When monoclinic Cs2BaZnCdS4 (Cm) is calculated with DFT-HSE06, the mean atomic volume is 31.7 A^3/atom.

We ran DFT-PBEsol on orthorhombic Ag5Cu (Amm2) and found that its mean atomic volume is 15.9 A^3/atom.

When monoclinic Zn3BiI3 (Pm) is calculated with DFT-PBEsol, the mean atomic volume is 34.5 A^3/atom.

When tetragonal CsAgBr2 (P4/nmm) is calculated with DFT-PBEsol, the mean atomic volume is 34.2 A^3/atom. When CsAgBr2 (Cmcm) is measured, the volume is 33.86 Å³/atom (diffraction).

We ran PET-OMAD-S (machine-learned potential) on orthorhombic Ag3AuS2 (Ibam) (remark: doubtful: it relaxed to a cell whose proportions differ from the given one's by over 8%) and found that its mean atomic volume is 18.5 A^3/atom. Measurements on Ag3AuS2 (P4132) find a volume of 19.13 Å³/atom (diffraction).

When orthorhombic HfWPd2Si2 (Pmn2_1) is calculated with SevenNet-0 (machine-learned potential), the mean atomic volume is 15.3 A^3/atom.

We ran DFT-r2SCAN on Sc2As (P4/nmm) and found that its mean atomic volume is 19.8 A^3/atom.

When rhombohedral ordered Cd0.6Zn0.4S0.4Te0.6 (R3m) is calculated with DFT-r2SCAN, the mean atomic volume is 28.5 A^3/atom.

When orthorhombic V6Cr4MoIn (Immm) is calculated with SevenNet-l3i5 (machine-learned potential), the mean atomic volume is 13.8 A^3/atom.

When trigonal Tl3In5Te4 (P3m1) is calculated with DFT-PBEsol, the mean atomic volume is 31.4 A^3/atom.

When tetragonal YPd7Si2 (I4/mmm) is calculated with DFT-PBEsol, the mean atomic volume is 15.7 A^3/atom.

When monoclinic Zr2Nb2C3 (C2/m) is calculated with DFT-PBEsol, the mean atomic volume is 13.5 A^3/atom.

We ran rVV10 on NaTaBr6 (C2/m) and found that its mean atomic volume is 30.8 A^3/atom.

When orthorhombic ordered Sr0.5Ca0.5PdO3 (Amm2) is calculated with SG4, the mean atomic volume is 11.6 A^3/atom.

We ran DFT-PBEsol on Nb4NiPt (P4mm) and found that its mean atomic volume is 16.0 A^3/atom.

We ran MACE-MPA-0 (machine-learned potential) on hexagonal Mg2NiTe3 (P6_322) (remark: not the ground state) and found that its mean atomic volume is 24.4 A^3/atom.

We ran DFT-PBEsol on rhombohedral NiCuAl2 (R3m) and found that its mean atomic volume is 13.1 A^3/atom.

We ran DFT-r2SCAN on orthorhombic HgS (mercuric sulfide) (Cmc2_1) and found that its mean atomic volume is 26.1 A^3/atom. In experiments on HgS (F-43m), the volume is 25.05 Å³/atom (diffraction).

When monoclinic In4Al2P2Sb3As (Pm) is calculated with DFT-r2SCAN, the mean atomic volume is 28.7 A^3/atom.

When trigonal Hf6InGaN (P3m1) is calculated with r2SCAN+D3(BJ), the mean atomic volume is 18.6 A^3/atom.

When tetragonal Sr2CuO2ClBr (I4mm) is calculated with DFT-PBEsol, the mean atomic volume is 18.3 A^3/atom.

We ran PET-OMat-S (machine-learned potential) on monoclinic MnFePd4Al8 (P2/m) and found that its mean atomic volume is 15.1 A^3/atom.

We ran DFT-PBEsol on tetragonal ordered Mg0.5Zn0.5SiP2 (I-4) and found that its mean atomic volume is 19.8 A^3/atom.

When monoclinic Sr2IrCd2 (C2/m) is calculated with MACE-MPA-0 (machine-learned potential), the mean atomic volume is 29.1 A^3/atom.

We ran DFT-r2SCAN on Mg4Au3Ge (C2/m) and found that its mean atomic volume is 17.7 A^3/atom.

When orthorhombic Ru2Ni3Si5 (Cmmm) is calculated with MACE-MPA-0 (machine-learned potential), the mean atomic volume is 11.8 A^3/atom.

When tetragonal Mg5Zr4 (I4/mmm) is calculated with DFT-PBEsol, the mean atomic volume is 22.2 A^3/atom.

We ran Hartree-Fock on CsBiSTe (R3m) and found that its mean atomic volume is 38.8 A^3/atom.

We ran DFT-PBEsol on monoclinic LuScTa2O8 (P2) and found that its mean atomic volume is 12.0 A^3/atom.

We ran DFT-PBEsol on orthorhombic Ca3Mg2In3 (Immm) and found that its mean atomic volume is 25.7 A^3/atom.

When monoclinic Mo3S2Se4 (Cm) is calculated with r2SCAN+D3(BJ), the mean atomic volume is 19.6 A^3/atom.

When tetragonal RuIrO4 (I4_1md) is calculated with vdW-DF3-opt2, the mean atomic volume is 10.6 A^3/atom.